First-principles data

Q: What does r2SCAN+D3(BJ)-ATM give for ordered Mg<sub>0.5</sub>Zn<sub>0.5</sub>BeSe<sub>2</sub> (space group P-42m, no. 111)?
A: The ε<sub>s</sub> is 8.1.

Task: estimate the N12 result for Cl<sub>2</sub>Mg (space group I-42d, no. 122) (remark: doubtful: it relaxed to a cell whose proportions differ from the given one's by over 8%).
Answer: ε<sub>s</sub> 3.1

Q: What does DFT-r2SCAN give for BaO<sub>3</sub>Pd (space group C2/m, no. 12)?
A: The ε<sub>s</sub> is 20.5.

Q: What does DFT-PBEsol give for AuGaSe<sub>2</sub> (space group P4<sub>2</sub>/m, no. 84)?
A: The ε<sub>s</sub> is 7.1.

Q: What does DFT-PBEsol give for LiSTl (space group P3m1, no. 156) (shear strain of +3.38% between the [0001] and [1-100] directions)?
A: The ε<sub>s</sub> is 15.4.

Q: What does DFT-PBEsol give for KCa2InCl6 (space group R3)?
A: The ε<sub>s</sub> is 10.4.

Q: What does DFT-PBEsol give for HfO<sub>3</sub>Sr (space group C2/m, no. 12)?
A: The ε<sub>s</sub> is 12.8.
When HfO3Sr (Pnma) is measured, the static permittivity is 19 (approximate value).

Q: What does DFT-PBEsol give for AlBaN<sub>3</sub>Si (space group P2<sub>1</sub>, no. 4)?
A: The ε<sub>s</sub> is 13.9.

Task: estimate the DFT-PBEsol result for NaLaHf2O6 (space group R3).
Answer: ε<sub>s</sub> 35.5

Q: What does DFT-PBEsol give for CsF<sub>7</sub>InLu (space group Amm2, no. 38)?
A: The ε<sub>s</sub> is 7.9.

Q: What does DFT-r2SCAN give for Cd<sub>2</sub>S<sub>2</sub>Se<sub>2</sub>Ti (space group Fmm2, no. 42)?
A: The ε<sub>s</sub> is 11.7.

Task: estimate the DFT-PBEsol result for SZn (space group P3m1, no. 156).
Answer: ε<sub>s</sub> 9.0
Experiment gives SZn (cubic, F-43m) a static permittivity of 8.4.

Task: estimate the DFT-r2SCAN result for scheelite-type CaMoO<sub>4</sub> (+1% biaxial strain parallel to (001)).
Answer: ε<sub>s</sub> 11.1
When unstrained CaMoO4 (scheelite, tetragonal, I41/a) is measured, the static permittivity is 10.79 (ceramic, microwave dielectric measurement).

Q: What does DFT-r2SCAN give for AsLaO<sub>6</sub>Pt (space group P312, no. 149) (using the LaPtSbO<sub>6</sub> cell parameters)?
A: The ε<sub>s</sub> is 17.6.

Q: What does r2SCAN+D3(BJ) give for ordered Al<sub>0.75</sub>Ga<sub>0.25</sub>P<sub>0.5</sub>As<sub>0.5</sub> (space group Amm2, no. 38) (under uniaxial strain of -1.6% in the [100] direction)?
A: The ε<sub>s</sub> is 10.3.

Q: What does DFT-r2SCAN give for ordered Ba<sub>0.25</sub>Sr<sub>0.5</sub>Ca<sub>0.25</sub>Se (space group Cmmm, no. 65) (+0.75% biaxial strain parallel to (010))?
A: The ε<sub>s</sub> is 11.5.